DFT results

In in I4/mmm | r2SCAN meta-GGA | electronic DOS in a window of about ±0.2 eV centered on the Fermi energy 0.427 states/eV per atom | mean magnitude of the group velocity on the Fermi surface 15.77 10⁵ m/s | isotropically averaged Drude plasma energy 10.90 eV | ħω_p,ab 11.15 eV | ħω_p,c 10.40 eV | direction-averaged ρλ 7.029 10⁻¹⁶ Ω m² [measured: plasma energy 10.9 eV (unrestricted Drude plus two-Lorentz fit)]
tetragonal Mo1 Nb1 Ta1 in I4mm, on the lattice of TaWMo | DFT (PBEsol) | phonon-limited basal-plane resistivity at 300 K 7.383 μΩ cm | phonon-induced electrical resistivity in the c direction at 300 K 10.36 μΩ cm | electron-phonon coupling constant λ 0.479 | electron mean free path at 300 K 8.422 nm